La3FeO6 (lanthanum iron oxide) (Cmc21)
functional: r²SCAN+U
atomic volume: 15.9 Å³/atom

LiHf2AsS3 (P21/m)
functional: r²SCAN
atomic volume: 21.6 Å³/atom

TlOsOBr4 (C2/m)
functional: vdW-DF3-opt2
atomic volume: 24.5 Å³/atom

Sr2Co2O5 (strontium cobalt oxide) (Amm2)
functional: r²SCAN+U
atomic volume: 13.4 Å³/atom
expt.: Sr2Co2O5 (Ima2): volume = 13.36 Å³/atom (diffraction)